Calculated properties

TlYS2 (space group R-3m, rhombohedral), cell parameters taken from KYS2; PET-OMAD-S (machine-learned potential); lowest optical phonon frequency at Γ (imaginary shown as negative) 51.20 1/cm
PdAuSnSb (space group P3m1, trigonal); r²SCAN (remark: without LO-TO splitting); highest phonon wavenumber at q = 0 (without LO–TO splitting) 180 1/cm
HfNbC2 (space group P4/mmm, tetragonal); PET-OMat-S (machine-learned potential); Voigt–Reuss–Hill shear modulus 178.0 GPa; E_Hill 434.2 GPa; second-order elastic constant C11 488.5 GPa; second-order elastic constant C12 169.8 GPa; second-order elastic constant C13 112.0 GPa; second-order elastic constant C33 555.4 GPa
RhGa3 (space group Pm-3m); PET-OMAD-S (machine-learned potential); ΔE_f -0.22 eV per atom; vs measured: RhGa3 (P42/mnm): formation enthalpy -179.6 kJ/mol, or -0.4654 eV/atom (powder, high-temperature direct synthesis calorimetry)